When ScCo2 (space group Fd-3m) is calculated with r2SCAN, the spin moment of Co is 1.56 μB. We ran rVV10 on Heusler FeCo₂Ge (space group Fm-3m, no. 225) and found that its spin moment of Co is 1.40 μB and its spin moment of Fe is 2.82 μB. Measurements on it find an ordered moment of 2.56 μB (for Fe, 5 K, powder neutron diffraction). When Heusler MnCo₂Si (space group Fm-3m, no. 225) is calculated with HSEsol, the spin moment of Co is 1.09 μB and the spin moment of Mn is 3.33 μB. Experiment gives it an ordered moment of 0.75 μB (Heusler, for Co) and an ordered moment of 3.57 μB (Heusler, for Mn). We ran rev-vdW-DF2 on full-Heusler TiCo₂Si and found that its spin moment of Co is 1.00 μB and its spin moment of Ti is 0.01 μB. When the Co-Ti-Ga compound Co₂TiGa (space group Fm-3m, no. 225) is calculated with BLYP, the spin moment of Co is 0.63 μB. We ran r2SCAN+rVV10 on pyrite cobalt disulfide and found that its spin moment of Co is 1.04 μB. In experiments on CoS2 (Pa-3), the ordered moment is 0.9 μB (pyrite, for Co, 2 K). We ran vdW-DF3-opt2 on α-cobalt orthosilicate and found that its spin moment of Co is 2.42 μB. Measurements on Co2SiO4 (Pnma) find an ordered moment of 3.87 μB (single crystal, for Co, 2.5 K, Co1 (4a) site, neutron diffraction). We ran r2SCAN+D3 on LuCo3B2 (space group P6/mmm) and found that its spin moment of Co is 0.56 μB. When CoCO3 (space group R-3c) is calculated with rev-vdW-DF2, the spin moment of Co is 2.46 μB. When Co2FeSi (space group Fm-3m) is calculated with HSE06, the spin moment of Co is 1.59 μB and the spin moment of Fe is 3.30 μB. Experimentally, it has an ordered moment of 1.2 μB (L2_1 full Heusler, for Co, 300 K, XMCD at L2) and an ordered moment of 2.6 μB (L2_1 full Heusler, for Fe, 300 K, XMCD at L2). We ran RPBE on Co₂B (dicobalt boride) (space group I4/mcm, no. 140) and found that its spin moment of Co is 1.17 μB. In the lab, it shows an ordered moment of 0.76 μB (tetragonal I4/mcm, for Co, magnetization). When Co₂Si (dicobalt silicide) (space group Pnma, no. 62) is calculated with optB86b-vdW, the spin moment of Co is 0.33 μB. We ran vdW-DF2 on B20 cobalt monosilicide (space group P2₁3, no. 198) and found that its spin moment of Co is 0.00 μB. We ran r2SCANh on LuCoC₂ (lutetium cobalt carbide) (space group Amm2, no. 38) and found that its spin moment of Co is 0.00 μB. We ran BLYP on Co₃Sn₂S₂ (cobalt tin sulfide) (space group R-3m, no. 166) and found that its spin moment of Co is 0.37 μB. Measurements on Co3Sn2S2 (R-3m) find an ordered moment of 0.269 μB (rhombohedral shandite-type kagome, for Co, 2 K, neutron powder diffraction). When CoB (cobalt monoboride) (space group Pnma, no. 62) is calculated with r2SCAN0, the spin moment of Co is 1.29 μB. We ran optB88-vdW on cubic cobalt diselenide (space group Pa-3, no. 205) and found that its spin moment of Co is 0.00 μB. We ran r2SCANh on the Co-Fe-Ga compound Co₂FeGa (space group Fm-3m, no. 225) and found that its spin moment of Co is 1.44 μB and its spin moment of Fe is 3.12 μB. We ran vdW-DF2 on CoSb₂O₆ (cobalt antimonate) (space group P4₂/mnm, no. 136) and found that its spin moment of Co is 2.49 μB. In experiments on it, the ordered moment is 3.3 μB (for Co, give or take 0.2, extrapolated to 0 K, by neutron diffraction). We ran HSE06 on LaCoGe3 (space group I4mm) and found that its spin moment of Co is 0.00 μB. We ran B3LYP on alpha-CoI2 (space group P-3m1) (remark: it relaxed far from the starting structure) and found that its spin moment of Co is 2.61 μB. We ran BEEF-vdW on CdI2-type cobalt(II) bromide and found that its spin moment of Co is 2.50 μB. Experimentally, it has an ordered moment of 2.86 μB (for Co, 4.2 K). We ran r2SCAN+U on spinel cobalt(II,III) oxide and found that its spin moment of Co is 2.45 μB. Measurements on Co3O4 (Fd-3m) find an ordered moment of 3.26 μB (spinel, powder, for Co, 4.2 K, neutron diffraction). We ran r2SCAN+rVV10 on rutile-type cobalt(II) fluoride and found that its spin moment of Co is 2.58 μB. As measured, it has an ordered moment of 2.57 μB (rutile, powder, for Co, neutron diffraction). When Heusler SnTiCo₂ (space group Fm-3m, no. 225) is calculated with RPBE, the spin moment of Co is 1.10 μB and the spin moment of Ti is 0.09 μB. Experiment gives it an ordered moment of 1.03 μB (for Co, Moment per Co). We ran PBEsol on CoNb₂O₆ (cobalt niobate) (space group Pbcn, no. 60) and found that its spin moment of Co is 2.40 μB. When CoTiO3 (space group R-3) is calculated with AM05, the spin moment of Co is 2.43 μB. Experimentally, it has an ordered moment of 3.08 μB (ilmenite, for Co, 1.5 K, neutron powder diffraction). When C15 TaCo2 (space group Fd-3m) is calculated with PBEsol, the spin moment of Co is 0.31 μB. When perovskite KCoF3 (space group Pm-3m) is calculated with HSEsol, the spin moment of Co is 2.62 μB. In the lab, KCoF3 (Pm-3m) shows an ordered moment of 3.3 μB (perovskite, for Co). We ran vdW-DF3-opt2 on CdCl2-type cobalt chloride (space group R-3m, no. 166) and found that its spin moment of Co is 2.47 μB. When CoCl2 (R-3m) is measured, the ordered moment is 3.1 μB (rhombohedral, for Co, neutron diffraction). When Heusler MnCo₂Ge is calculated with HSEsol, the spin moment of Co is 1.12 μB and the spin moment of Mn is 3.48 μB. In experiments on MnCo2Ge (Fm-3m), the ordered moment is 0.75 μB (for Co, spin moment, neutron scattering) and the ordered moment is 3.6 μB (L21, for Mn).